crystal  symmetry  system  theory  remark  result  measured
AgBiAsI  R3m, No. 160  (11-20) surface, 6.2 Å thick film  PBE+D3(BJ)  doubtful: the cells may differ in a second way, such as a distortion that only some of them made, so their differences needn't come from the stated change  calculated E_gap 0.00 eV  -
Zr2O3Se  Pmm2, No. 25  point defect Nb_Zr (next to 6 O), substitution level 1/8  PBE  -  substitution energy 2.23 eV  -
HfPt2S6  P-31m, No. 162  2D sheet, 1 ML  PBEsol  -  average electron effective mass 1.02 m_e  -
Mn3ZnS4  Pm-3m, No. 221  -  PET-OMat-S (machine-learned potential)  -  ΔEf -0.51 eV atom⁻¹  -
LaCu2InO4  C2/m, No. 12  -  PBE  -  volume per atom 16.4 Å3/atom  -
In6As3SbP2  P31m, No. 157  (10-10) surface, 19.3 Å thick film  PBEsol  -  E_surf 0.53 J m⁻²  -
SnSSe  P6_3mc, No. 186  -  r2SCAN+D3(BJ)  -  calculated E_gap 1.07 eV  SnSSe (alloy, P-3m1): band gap 1.59 eV (nanostructure, diffuse reflectance)
zinc-blende GaAs  F-43m  (110) surface, 22.0 Å film  PBE  -  conduction band minimum below the vacuum level 3.99 eV  electron affinity 4.07 eV (single crystal, (110) face, photoelectric threshold minus gap)
Al2SeS  P-3m1, No. 164  2D sheet, 2L  HSE06@PBE  -  calculated E_gap 2.40 eV  -
NbMn  -  (010)-oriented film, ~11 Å slab cut parallel to the {110} planes of the cubic parent structure  PBE  -  magnetic moment 0.41 Bohr magnetons per atom  -
HfTiGe2  Amm2, No. 38  (010) surface, 7.7 Å thick film  LDA  -  work function Φ 3.87 eV  -
Sr2Pt2Cd  Immm, No. 71  (100) surface, 9.1 Å thick film  r²SCAN  -  work function Φ 2.95 eV  -
rock salt lead selenide  -  (001) surface, 12.2 Å thick film  PBEsol  -  conduction band minimum below the vacuum level 3.63 eV  PbSe (Fm-3m): electron affinity 4.2 eV
SnSi11  Pmm2  -  PBEsol  -  volume per atom 21.1 Å3/atom  -
Cd5S3SeTe  R3m, No. 160  (11-20) surface, 6.4 Å thick film  r²SCAN  doubtful: it includes the strain energy of another functional's geometry  E_surf 0.38 J m⁻²  -
cubic barium titanate  -  -  PBEsol  -  volume per atom 12.5 Å3/atom  volume 12.86 Å³/atom (diffraction)
MoSi3C4  P3m1, No. 156  point defect C_i[0], 32-atom cell, chemical potentials of the pure elements  LDA  doubtful: it includes the strain energy of another functional's geometry  energy of formation 1.73 eV  -
RuNi3Si8  Cmmm  neutral Ni interstitial, 24-atom cell  PBE  -  maximum host-atom displacement 0.136 Å  -
CdZn5S4Se2  P3m1, No. 156  point defect Cd_S[0] (site 4 of 4), 36-atom cell, chemical potentials of the pure elements  PBE  -  energy of formation 4.42 eV  -
Ga2AlN3  P3m1, No. 156  (11-20) surface, 9.5 Å thick film  LDA  -  calculated Eg^dir 2.000 eV  Ga2AlN3 (alloy, P63mc): band gap 4.09 eV (film, photoluminescence peak)
InGa4As5  Cm, No. 8  point defect Sb_As (site 2 of 5), substitution level 1/15  HSE06  -  calculated energy gap between occupied and unoccupied states 0.088 eV  -
IrCoGeSi  P21  (100) surface, 13.9 Å film  r²SCAN  -  work function Φ 4.61 eV  -
Ti2Ga  P6_3/mmc, No. 194  (10-10) surface, 15.5 Å thick film  rVV10  -  DOS within ~0.2 eV of EF 1.415 states/eV per atom  -
orthorhombic lead fluoride  -  -  PBE  -  volume per atom 16.9 Å3/atom  volume 16.01 Å³/atom (diffraction)
YScGaN3  P3m1, No. 156  point defect C_N (next to 3 Ga and 3 Sc), substitution level 1/12  mBJ  -  largest local spin magnetic moment μ_spin 0.346 Bohr magnetons  -
scheelite lutetium orthovanadate  -  -  PBE  -  volume per atom 11.7 Å3/atom  LuVO4 (I41/amd): volume 12.80 Å³/atom (298 K, diffraction)
Ga2AlPAs2  P3m1, No. 156  (11-20) surface, 7.9 Å thick film  PBEsol  -  E_surf 0.76 J m⁻²  -
beta-zirconium nitride chloride  -  2D sheet, 1 ML  r2SCAN+D3(BJ)  -  directional harmonic mean hole mass ⟨1/mh*⟩⁻¹ 2.212 m_e  -
NbWMoSi6  Fmm2  (100) surface, 4.6 Å film  PET-OMAD-S (machine-learned potential)  -  E_surf 2.12 J m⁻²  -
NbTaV2Se8  P-1, No. 2  -  optB88-vdW  -  magnetic moment 0.32 Bohr magnetons per atom  -
Pt2Mo-type VNi2  -  (001) surface, 11.3 Å thick film  LDA  -  work function Φ 5.10 eV  -
W2MoSi6  C2/m, No. 12  (110) surface, 8.5 Å thick film  PBEsol  -  work function Φ 4.73 eV  -